Calculated properties

Within DFT (r2SCAN), GeSi7 (#6) (at the lattice parameters of SnSi7) is found to have a Hill shear modulus of 63.20 GPa, a polycrystalline Young's modulus (Hill) of 146.2 GPa, a Poisson's ratio (Voigt–Reuss–Hill average) of 0.157, a polycrystalline longitudinal elastic wave velocity v_l of 7.772 km/s and a transverse wave speed c_T in a polycrystalline solid of 4.957 km/s.
Al3Ga2In3N8 (#6) was studied in DFT (PBEsol), where its calculated bandgap equals 1.11 eV.
Within DFT (r2SCAN), MoTaC2 (#123) (remark: doubtful: it includes the strain energy of another functional's geometry) is found to have an E_form of -0.30 eV/atom.
Within PBE+U, Hg4MnO5 (#156) is found to have an atomic volume of 17.6 Å3/atom.
Within DFT (r2SCAN), ZrAg5Sn2 (Pmm2) (+2% biaxial strain in the (100) plane, other dimensions held) is found to have a near-Fermi-level density of states (DOS, window half-width ≈ 0.2 eV) of 0.423 states/eV per atom, an E(ε) − E(0) of 8.957 meV per atom and an average of the two in-plane principal stresses (tension taken as positive) of 3.509 GPa.
wurtzite AlSb ([0001] axis strained uniaxially by -2.25%) was studied in RPBE+D3, where its E(ε) − E(0) equals 5.229 meV per atom and its tension-positive uniaxial stress equals -2.420 GPa.
PbHfZn2O6 (#146) was studied in SevenNet-l3i5+D3(BJ) (machine-learned potential), where its Hill shear modulus equals 56.46 GPa, its polycrystalline Young's modulus (Hill) equals 150.9 GPa, its elastic constant C11 equals 255.9 GPa, its elastic constant C12 equals 132.4 GPa, its elastic constant C13 equals 106.5 GPa and its elastic constant C33 equals 197.3 GPa.
MoWTe4 (#6) was studied in DFT (PBE), where its near-Fermi-level density of states (DOS, window half-width ≈ 0.4 eV) equals 0.337 states/eV per atom.
Within PET-MAD-S 1.6 (machine-learned potential), In5P4Sb (#44) (remark: without LO-TO splitting) is found to have a highest optical phonon frequency at Γ of 328 1/cm.
Within DFT (PBEsol), D019 SnV3 is found to have a unit cell dimension a of 5.578 angstrom, a lattice parameter c of 4.468 angstrom, a volumetric mass density of 7.490 g/cm³ and an avg. NN distance r_NN of 2.578 angstrom. As measured, it has a = 5.694, c = 4.555 Å (diffraction).
α-CaF2 was studied in DFT (PBE), where its Hill shear modulus equals 38.20 GPa, its polycrystalline Young's modulus (Hill) equals 98.49 GPa, its elastic constant C11 equals 154.5 GPa, its elastic constant C12 equals 39.46 GPa and its elastic constant C44 equals 28.88 GPa. When CaF2 (Fm-3m) is measured, the shear modulus is 42.8 GPa (295.5 K, Hill average of single-crystal constants), the Young's modulus is 98.6 GPa (298 K, Irtran 3), the C11 is 164 GPa (fluorite, single crystal), the C12 is 47 GPa (single crystal, 298 K) and the C44 is 33.8 GPa (fluorite, single crystal, 295.5 K, adiabatic).
Ru3Sr2BaO9 (#65) (-3% (100) biaxial strain) was studied in DFT (PBE), where its longest Sr–neighbour distance in the first coordination sphere equals 2.894 angstrom and its strain perpendicular to the (100) plane equals 2.614 %.
Within SevenNet-l3i5 (machine-learned potential), AlMoWTi (#216) (remark: without LO-TO splitting) is found to have a highest optical phonon frequency at Γ of 315 1/cm.
SnPbSSe (#38) (pressurized to 6 GPa) was studied in DFT (LDA), where its calculated E_g (direct) equals 0.419 eV.
Within r2SCAN+rVV10, trigonal Te (+1.5% (10-10) biaxial strain) is found to have an atomic volume of 34.7 Å3/atom. Measurements on unstrained Te (P3221) find a volume of 33.77 Å³/atom (diffraction).
Within LDA+U, ZrHfGe2O8 (#21) is found to have a calculated bandgap of 2.91 eV.